First-principles data

DFT-r2SCAN gives Pd8Ag (I4/mmm) a bulk modulus of 171 GPa.

DFT-r2SCAN gives monoclinic Ga2S3 (#9) a volume of 21.8 Å³ per atom. In experiments on it, the volume is 21.34 Å³/atom (294 K, diffraction).